Calculated properties

Compound & Space group & Case & Functional & Result & experiment \\
\hline
RbAgBi$_{2}$O$_{4}$ & C2 & - & PBE & electron effective mass m* 0.75 m₀ & - \\
TiVHfS6 & - & sheet & revPBE & total magnetic moment per atom 0.1 μB per atom & - \\
VS$_{2}$ & Pa$\bar{3}$ & - & PBE & maximum local spin moment 1.507 μ_B & - \\
GaAlAs$_{2}$ & P$\bar{4}$m2 & - & GFN1-xTB (tight binding) & atomic volume 23 Å3/atom & - \\
Ga$_{2}$SeS & R3m & external pressure of 6 GPa & HSE06@PBE & calculated electronic band gap 1.5 eV & - \\
LuInGa2O6 & R3 & +1.6% biaxial strain in the (0001) plane & PBEsol & unit-cell parameter a 5.331 Å; c-axis length 14.01 Å; mass density 7.587 g cm⁻³; mean nearest-neighbour distance 2.008 Å; shortest Lu nearest-neighbour distance 2.149 Å; longest Lu bond length in the first coordination shell 2.274 Å & - \\
Cu$_{2}$ZnSnS$_{4}$ & I$\bar{4}$ & -3% uniaxial deformation along [001], cell otherwise fixed & PBEsol & calculated direct band gap 0.184 eV & - \\
Cr$_{3}$Nb$_{2}$WN$_{6}$ & Cmmm & - & r²SCAN & total magnetic moment per atom 0.6 μB per atom & - \\
CuF$_{2}$ & P4$_{2}$/mnm & ε$_{biax}$ = +2.4% in the (001) plane, all other strains zero & PBEsol & density of states N(E) averaged over approximately E$_{F}$ ± 0.2 eV 0.371 states/eV per atom; spin polarization near the Fermi level -99.20 %; maximum local spin moment 0.728 μ_B; strain energy 6.378 meV/atom; ⟨σ$_{∥}$⟩ (tension positive) 3.429 GPa & unstrained CuF2 (monoclinic distorted rutile, P21/c): ordered moment 0.75 μB (for Cu, neutron powder diffraction) \\
MoZr2N3 & P-3m1 & - & PET-OMat-S (machine-learned potential) & E$_{form}$ -1.3 eV atom⁻¹ & - \\
WMoO$_{6}$ & P4cc & ε$_{biax}$ = -1% in the (100) plane & PBE0@PBE & calculated direct band gap 3.082 eV & - \\
SnGeO$_{4}$ & P2/c & ε$_{biax}$ = -1% in the (001) plane & rigid-ion Morse (force field) & strain energy 2.968 meV/atom; ⟨σ$_{∥}$⟩ (tension positive) -4.597 GPa & - \\
ScPb$_{2}$TaO$_{6}$ & Pmm2 & - & SevenNet-0 (machine-learned potential) & atomic volume 14 Å3/atom & - \\
Al$_{2}$Se$_{3}$ & R3 & ε$_{biax}$ = +0.75% in the (0001) plane & SevenNet-0 (machine-learned potential) & atomic volume 26 Å3/atom & unstrained Al2Se3 (Cc): volume 24.63 Å³/atom (diffraction) \\
CrFeNi2 & Pmmm & -0.8% biaxial strain in the (001) plane & PBE & atomic volume 11 Å3/atom & - \\
WSe2 & - & sheet & PBEsol & average in-plane Young's modulus of the sheet 126.1 N/m & - \\